DFT (LDA) run on rhombohedral Al3ScO6 (R3, rhombohedral) (remark: doubtful) finished: mh* (harmonic average over directions) = 1.020 mₑ
GLLB-SC run on cadmium telluride finished: mh* (harmonic average over directions) = 0.198 mₑ; vs experimental value: hole mass = 0.72 mₑ (of the heavy hole)
PBE+D3 run on monoclinic Hg3S2Se (C2, monoclinic) finished: mh* (harmonic average over directions) = 1.393 mₑ
DFT (PBE) run on AsMn2SbO6 (R3m), +3% biaxial strain in the (0001) plane finished: average volume per atom = 13.7 Å3/atom
DFT (r2SCAN) run on monoclinic TiC3O8 (C2, monoclinic) finished: formation energy = -1.50 eV atom⁻¹
DFT (PBEsol) run on rhombohedral AlY3O6 (R3, rhombohedral), ε_biax = +0.8% in the (0001) plane finished: average volume per atom = 12.6 Å3/atom
DFT (LDA) run on CsS2O6 (Fd-3m) finished: calculated bandgap energy = 0.00 eV
DFT (r2SCAN) run on L10 PdZn (P4/mmm) (remark: without LO-TO splitting) finished: highest optical phonon frequency at Γ = 205 cm-1
optB88-vdW run on Mn3SnN (R-3m) finished: total magnetic moment per atom = 0.00 μB/atom; vs experimental value: Mn3SnN (perovskite, Pm-3m): saturation moment per atom = 0.396 μB (ferromagnetic, per Mn atom)
PET-MAD-S 1.6 (machine-learned potential) run on Hf3NbTi2C6 (C2/m), +0.5% biaxial strain in the (001) plane finished: energy relative to the unstrained structure = 0.884 meV per atom, average in-plane stress (σxx + σyy)/2 (tensile > 0) = 2.473 GPa
SCAN run on BaFe2PAs (I4mm), +3% biaxial strain in the (110) plane, other dimensions held finished: average DOS within approximately ±0.2 eV of the Fermi level = 0.558 states/eV per atom, energy relative to the unstrained structure = 20.73 meV per atom, average in-plane stress (σxx + σyy)/2 (tensile > 0) = 5.763 GPa
MACE-MPA-0 (machine-learned potential) run on rhombohedral GaInTe3 (R3c, rhombohedral) finished: formation energy = -0.18 eV atom⁻¹
rev-vdW-DF2 run on monoclinic AlBN2 (Pm, monoclinic), +2.4% equibiaxial strain in (001), other strain components zero finished: energy relative to the unstrained structure = 13.02 meV per atom, average in-plane stress (σxx + σyy)/2 (tensile > 0) = 8.896 GPa
PBE+D2 run on trigonal titanium dioxide (P3_221, trigonal), ε_biax = +0.8% in the (0001) plane finished: calculated minimum direct band gap = 3.506 eV; vs experimental value: unstrained TiO2 (anatase, I41/amd): smallest direct gap = 3.5 eV
PET-OMAD-S (machine-learned potential) run on trigonal HfTi2CN2 (P3m1, trigonal), under uniaxial strain of +2% in the [0001] direction finished: energy relative to the unstrained structure = 4.351 meV per atom, uniaxial stress (tension positive) = 6.911 GPa
PBE0 run on cubic cesium hexafluoromanganate(IV) (Fm-3m, cubic), in the Rb2MnF6 lattice finished: total magnetic moment per atom = 0.33 μB/atom
DFT (PBE) run on Zr4NbN5 (Immm) (remark: doubtful: it includes the strain energy of another functional's geometry) finished: formation energy = -1.60 eV atom⁻¹
PET-OMAD-S (machine-learned potential) run on monoclinic ordered Ta0.6Nb0.4C (C2/m, monoclinic) finished: Hill-averaged shear modulus GH = 146.8 GPa, Hill-averaged Young's modulus = 377.8 GPa, Poisson's ratio νH in the Hill approximation = 0.286, longitudinal sound velocity vl (polycrystalline) = 6.412 km s⁻¹, shear sound speed (polycrystalline) = 3.509 km s⁻¹, ΘD (elastic) = 524.1 K
HSE06@PBE run on orthorhombic antimony selenide, ε_biax = -0.75% in the (100) plane finished: calculated minimum direct band gap = 1.364 eV; vs experimental value: unstrained Sb2Se3 (orthorhombic, Pnma): smallest direct gap = 1.17 eV (298 K)
DFT (PBE) run on trigonal Al3Pt2 (P-3m1, trigonal), external pressure of 12 GPa finished: average volume per atom = 15.2 Å3/atom
PET-OMAD-S (machine-learned potential) run on orthorhombic ordered Hf0.5Zr0.5O2 (Pmmn, orthorhombic), under uniaxial strain of +3% in the [010] direction finished: average volume per atom = 11.1 Å3/atom
MACE-MPA-0 (machine-learned potential) run on hexagonal Al5Ta (P6_322, hexagonal) finished: formation energy = -0.20 eV atom⁻¹
DFT (PBE) run on In3Ga2P3As2 (Imm2) finished: unit cell dimension a = 4.138 Å, cell length b = 4.148 Å, c-axis length = 29.48 Å, theoretical density = 4.770 g/cm³, mean nearest-neighbor separation = 2.524 Å
DFT (PBE) run on Be3MnCoZn3 (P-4m2) finished: total magnetic moment per atom = 0.26 μB/atom